Simulation summary

| Compound | Space group | System | Theory | Remark | Calculated band-gap energy [eV] | experiment |
|---|---|---|---|---|---|---|
| lead strontium tin selenide (PbSrSn2Se6) | Imm2 | - | LAK | - | 0.3 | - |
| intermetallic W2Mo2Ru3Rh | Pm | -1.2% uniaxial deformation along [100] | r2SCAN meta-GGA | - | 0.0 | - |
| ordered LiCl0.8Br0.2 | I4/mmm | 12 GPa | PW91 | - | 6.3 | - |
| tin silicide (SnSi5) | P3m1 | -2.4% equibiaxial strain in (0001) | HSE06 hybrid DFT | - | 0.4 | - |
| Ba3SnS5 | I4/mcm | +2% biaxial strain in the (001) plane | HSE06@PBE | - | 2.7 | - |
| intermetallic ScTi4TaGa8 | C2/m | -1% uniaxial deformation along [001] | WC | - | 0.0 | - |
| W2SSe3 | C2/m | - | HSE06@PBE | - | 1.4 | - |
| S5SbTa | I4mm | - | LAK | - | 0.0 | - |
| iron cobalt indium germanide (Fe2Co4InGe) | R-3m | - | DFT (PBEsol) | - | 0.0 | - |
| gallium indium oxide (GaInO3) | P63/mmc | lattice parameters set to ScInO3 values | HSEsol | - | 2.1 | unstrained GaInO3 (β-Ga2O3 type, C2/m): band gap 3.3 eV (approximate) |
| W2MoO9 | P-3m1 | - | HSE06@PBE | - | 1.9 | - |
| SiO2 | P6222 | +1.5% biaxial strain in the (0001) plane, other dimensions held | mBJ | - | 8.2 | SiO2 (P3221): optical gap 8.5 eV (the onset of absorption, not the exciton's peak, at 80 K, by optical absorption, on a single crystal) |
| WMo3Se8 | P-6m2 | - | HSE06@PBE | - | 1.2 | - |
| PbMg5S3Se3 | Cm | at 4 GPa | WC | - | 2.1 | - |
| HgZn3Te4 | Amm2 | -2% uniaxial strain along [010] | HSE06@PBE | - | 1.5 | - |
| tungsten molybdenum nitride (W2Mo5N7) | P-6m2 | -1.5% equibiaxial strain in (0001) | DFT (PBE) | - | 0.0 | - |
| tetragonal PbTiO3 | P4mm | +3% uniaxial strain along [110] | rVV10 | - | 1.9 | - |
| ordered ZnS0.5Se0.5 | R3m | +2.25% uniaxial deformation along [1-100] | HSE06@PBE | - | 2.3 | - |
| lithium iron hafnium oxide (LiFeHf2O6) | Pmm2 | 8 GPa | LAK | - | 0.5 | - |
| intermetallic Co6Pd | C2/m | +2.4% equibiaxial strain in (001) | DFT (PBEsol) | - | 0.0 | - |
| intermetallic CaPb9Co2 | P6/mmm | lattice parameters set to CaMg9Co2 values | DFT (PBEsol) | - | 0.0 | - |
| Si5Ge2CSn2 | Imm2 | at 3 GPa | r2SCAN meta-GGA | - | 0.0 | - |
| Ni3SeO6 | R3 | - | r2SCAN meta-GGA | not the ground state | 0.9 | - |
| AgAlAs2P2 | C2 | 1 GPa | DFT (PBE) | - | 0.9 | - |
| α-AgF2 | Pbca | +3% biaxial strain in the (001) plane, other dimensions held | DFT-LDA | - | 0.0 | unstrained AgF2 (alpha-AgF2, Pbca): band gap 2.2 eV (ceramic, spectroscopic ellipsometry) |
| Al6AsP4Sb | Pm | - | DFT (PBEsol) | - | 0.5 | - |
| barium tin lead oxide (Ba2SnPbO6) | Fm-3m | +2% (001) biaxial strain, out-of-plane dimension fixed | DFT (PBE) | - | 0.0 | - |
| PbRuO3 | Pm-3m | - | HSE06 hybrid DFT | - | 0.0 | - |
| NbSbTe4 | P-6m2 | - | rVV10 | - | 0.0 | - |
| calcium cadmium tin fluoride (Ca2CdSnF8) | P4mm | - | PBE+D3(BJ) | - | 2.3 | - |
| CsI | P63/mmc | at 1 GPa | PBE0 | - | 5.6 | CsI (phase not stated) at ambient pressure: band gap 6.2 eV (Tl-activated, approximate) |
| hafnium tin oxide (HfSnO4) | Cmmm | +0.8% equibiaxial strain in (010) | HSE06@PBE | - | 4.0 | - |